Simulation summary

Within DFT (PBEsol), zinc-blende AlN is found to have a Vickers hardness (empirical estimate) of 18.05 GPa, a longitudinal speed of sound in a polycrystal of 10.55 km/s, a transverse speed of sound in a polycrystal of 6.069 km/s and an elastic Debye temperature of 916.7 K. In the lab, AlN (P63mc) shows a longitudinal speed of sound of 10400 m/s (single crystal, thickness extensional mode) and a Debye temperature of 966 K (single crystal, from elastic constants, average of measured single-crystal elastic constants). In the lab, AlN (wurtzite, P63mc) shows a Vickers hardness of 12 GPa (ceramic, 298 K) and a transverse speed of sound of 6333 m/s.
Within DFT (PBEsol), cubic InN is found to have a Vickers hardness (empirical estimate) of 7.965 GPa, a longitudinal speed of sound in a polycrystal of 5.454 km/s, a transverse speed of sound in a polycrystal of 2.767 km/s and an elastic Debye temperature of 370.1 K. Experiment gives InN (P63mc) a Vickers hardness of 11.2 GPa and a Debye temperature of 660 K (298 K).